1. PbSnSeS [Pmm2]: SevenNet-l3i5 (machine-learned potential) (remark: without LO-TO splitting) ω_max(Γ) 197 cm⁻¹
2. Y3Rh2Ag [P4/mmm], +1.5% biaxial strain in the (001) plane: SOGGA (remark: without LO-TO splitting) ω_max(Γ) 199 cm⁻¹
3. Ge3Sn6C [R3m], at a pressure of 1.5 GPa: PBEsol (remark: without LO-TO splitting) ω_max(Γ) 527 cm⁻¹
4. ScGaN2 [Amm2]: PBEsol (remark: without LO-TO splitting) ω_max(Γ) 673 cm⁻¹
5. Pt2Si [I4/mmm], +2.4% biaxial strain in the (100) plane, other dimensions held: HSE12 (remark: without LO-TO splitting) ω_max(Γ) 296 cm⁻¹
6. Au2Cu3 [I4/mmm], at 12 GPa: PBEsol (remark: without LO-TO splitting) ω_max(Γ) 244 cm⁻¹
7. LaRhGa5 [P4/mmm]: PBEsol (remark: without LO-TO splitting) ω_max(Γ) 228 cm⁻¹
8. IrRhPt10 [I4/mmm], ε_biax = -1.5% in the (001) plane: PET-OMAD-S (machine-learned potential) (remark: without LO-TO splitting) ω_max(Γ) 212 cm⁻¹
9. Ba4LiZn [P4/mmm]: PET-OMat-S (machine-learned potential) (remark: without LO-TO splitting) ω_max(Γ) 212 cm⁻¹
10. BaMgIn2 [Fm-3m]: PBEsol (remark: without LO-TO splitting) ω_max(Γ) 138 cm⁻¹
11. In3Al2N2P3 [R3m], uniaxial [1-100] strain of -1.2%: PBEsol (remark: without LO-TO splitting) ω_max(Γ) 685 cm⁻¹
12. MgWCl6 [R-3]: HSEsol (remark: doubtful: the run may have ended in a false, metastable or unconverged electronic or spin state; without LO-TO splitting) ω_max(Γ) 337 cm⁻¹
13. W2CrFe [Fm-3m]: PBEsol (remark: without LO-TO splitting) ω_max(Γ) 273 cm⁻¹
14. SrIn2I4 [C2/m], at a pressure of 2 GPa: r²SCAN (remark: without LO-TO splitting) ω_max(Γ) 143 cm⁻¹
15. VPt2Ag [P4/mmm]: HISS (remark: without LO-TO splitting) ω_max(Γ) 301 cm⁻¹
16. Cs4Pt2S2TeSe [Cm], at a pressure of 8 GPa: r²SCAN (remark: without LO-TO splitting) ω_max(Γ) 344 cm⁻¹
17. RhSn2 [Fm-3m]: PBEsol (remark: without LO-TO splitting) ω_max(Γ) 163 cm⁻¹
18. SnZrS3Se [Cm]: r²SCAN+D3(BJ) (remark: without LO-TO splitting) ω_max(Γ) 327 cm⁻¹
19. KAgO [P4/nmm]: LDA (remark: without LO-TO splitting) ω_max(Γ) 344 cm⁻¹
20. LiHS [Ama2]: r²SCAN+D4 (remark: without LO-TO splitting) ω_max(Γ) 2658 cm⁻¹
21. YHfAl [P4/nmm]: MACE-MPA-0 (machine-learned potential) (remark: without LO-TO splitting) ω_max(Γ) 247 cm⁻¹
22. C49 TiSi2, under biaxial strain of +2% in the (100) plane, other dimensions fixed: PBEsol (remark: without LO-TO splitting) ω_max(Γ) 441 cm⁻¹
23. α-quartz GeO2 [P3121], -3% biaxial strain in the (0001) plane: SG4 (remark: without LO-TO splitting) ω_max(Γ) 901 cm⁻¹; vs experiment: unstrained GeO2 (P3121): highest zone-centre phonon = 960 cm⁻¹ (Raman)
24. Ca6HfO8 [Fm-3m]: MACE-MPA-0 (machine-learned potential) (remark: without LO-TO splitting) ω_max(Γ) 596 cm⁻¹
25. In7Sn2 [P-31m], ε_biax = -0.8% in the (11-20) plane: PET-OMat-S (machine-learned potential) (remark: without LO-TO splitting) ω_max(Γ) 86 cm⁻¹
26. Sc2SnTe [R3m]: HSE06 (remark: without LO-TO splitting) ω_max(Γ) 237 cm⁻¹
27. Fe4Ir [I4/m]: PBEsol (remark: without LO-TO splitting) ω_max(Γ) 298 cm⁻¹
28. Cu3Sn [P6_3/mmc], ε_biax = +1% in the (0001) plane: r²SCAN (remark: without LO-TO splitting) ω_max(Γ) 225 cm⁻¹
29. PbMgSSe [P-4m2], in the unit cell of CdMgSSe: r²SCAN (remark: without LO-TO splitting) ω_max(Γ) 441 cm⁻¹
30. Li2YLuSeS3 [Pm]: PBEsol (remark: without LO-TO splitting) ω_max(Γ) 297 cm⁻¹
31. GaAl3N2P2 [P3m1]: PBEsol (remark: without LO-TO splitting) ω_max(Γ) 687 cm⁻¹
32. Ti3WPd2 [Cmmm]: PBEsol (remark: without LO-TO splitting) ω_max(Γ) 261 cm⁻¹